DFT results

1. In₂Ni₃Sb (P6/mmm): r²SCAN bulk modulus B 120 GPa
2. Al₂O₆Te (P4₂/mnm): r²SCAN Fröhlich α_e 1.49, large-polaron binding energy E_p (electrons) 142.2 meV, Fröhlich polaron mass for electrons 0.616 m₀, Fröhlich α_h 2.53, large-polaron binding energy E_p (holes) 246.3 meV, hole large-polaron effective mass 2.281 m₀
3. lanthanum strontium aluminate (I4mm): G0W0 with spin-orbit coupling computed band-gap energy 5.46 eV
4. CeNb2C3 (P-3m1): r²SCAN net magnetic moment μ 0.00 μ_B/atom
5. C₄IrYb₃ (C2/m): r2SCAN+rVV10 average volume per atom 15.1 Å^3/atom
6. CMg₃Ti₂ (P6₃/mmc): r²SCAN net magnetic moment μ 0.00 μ_B/atom
7. Ir₂Ta (Pnma), no spin: r²SCAN average volume per atom 15.3 Å^3/atom
8. 1T-TaSe2 (P-3m1): r²SCAN net magnetic moment μ 0.00 μ_B/atom
9. Al₁₆Hf₁₆MgNi₃₁ (I-43m): r²SCAN computed band-gap energy 0.00 eV
10. In16Sn15TeO56 (R-3m): r²SCAN average volume per atom 12.3 Å^3/atom
11. CaCu2TiO4 (P2/c): HSE06 net magnetic moment μ 0.00 μ_B/atom
12. Ba₂F₃LuO₆Si₂ (P4/mmm): PBEsol, at the ground state's structure estimated energy of the trivalent cerium 5d state below the bottom of the conduction band 0.12 eV
13. Li₉Mo₁₃O₂₄ (C2/m): r2SCAN+U enthalpy of formation -1.99 eV/atom
14. As₁₆Bi₃₁ClMoS₃₁ (Pm): r2SCAN+rVV10 (remark: the magnetic order is undecided) largest atom-resolved magnetic moment 2.43 Bohr magnetons, net magnetization 0.02 T, E(lowest non-FM order) − E(FM) -1 meV per magnetic atom
15. Bi3SeBr7 (P3m1), Pb on Bi's site: the study of a defect (r2SCAN+rVV10, along one configuration coordinate) room-temperature spectral width of the acceptor emission 0.42 eV, total Huang-Rhys (HR) factor of the defect centre 33.4
16. O₄SrZn₃ (Cmc2₁): r2SCAN+rVV10 volumetric mass density 5.50 g cm⁻³, formation energy ΔE_cp relative to the most competing phases 69 meV/atom, cohesive energy 4.25 eV/atom
17. Ag₃Al₄LiMg₄O₁₆Zn₄ (P1): HSE06 computed band-gap energy 2.75 eV
18. RbCdCl3 (Pnma), (012) surface: r2SCAN+rVV10 surface energy σ 0.40 J/m2
19. Mn2GaO6 (Pnma): r²SCAN enthalpy of formation -1.78 eV/atom
20. Cl₂CsTbTe (Pnma): HSEsol enthalpy of formation -2.11 eV/atom
21. Er2SiO5 (P21/c): r²SCAN average volume per atom 12.1 Å^3/atom; vs expt.: volume = 12.28 Å³/atom (diffraction)
22. MgNi₄P₂ (P4₂/mnm), (211)-oriented surface: RPBE E_ads(H) from RPBE -0.44 eV, ΔE_CH₃* (RPBE) 0.42 eV, ΔE(*H) − ΔE(*CH₃) (GGA-RPBE) -0.86 eV
23. Cu₄₇Ge₆Pd (P1), (001)-oriented surface: the study of adsorption in HSE06+D4 (starting from r2SCAN's structures) (remark: on one of two sides that nearly tie) E_ads(H) from HSE06+D4 -0.41 eV, ΔΔE_ads(H − CO) with the D4-corrected HSE06 hybrid functional 0.70 eV
24. nickel ditelluride (Pnnm): r²SCAN shear elastic modulus 29 GPa, modulus of elasticity in tension 78 GPa
25. Cd₂InLiMgS₅ (Pm): r2SCAN+rVV10 shear elastic modulus 14 GPa, modulus of elasticity in tension 38 GPa
26. GeAs4Te7 (P-3m1): r2SCAN+rVV10 average volume per atom 27.9 Å^3/atom
27. AlPt₆Zn (P4/mmm), (112)-oriented surface: r²SCAN (remark: on (112), with the saddle 0.08 eV below the gas) activation barrier E_a for dissociative adsorption of H₂O(g) calculated with the r2SCAN functional 0.00 eV
28. Al₃O₆V (R32): r2SCAN+U average volume per atom 8.9 Å^3/atom
29. CaMgSnS4 (Pmc21), (001) surface: r2SCAN+rVV10 (remark: may be polar) surface energy σ 0.79 J/m2
30. Ca₄Ga₆O₁₄ (R3m): HSE06 enthalpy of formation -2.27 eV/atom
31. ZnSnSbAs (Cc): r2SCAN+rVV10 bulk modulus B 57 GPa
32. Cu₁₆P₂₄PtTe₈Ti₂₀ (P-3m1): r²SCAN enthalpy of formation -0.77 eV/atom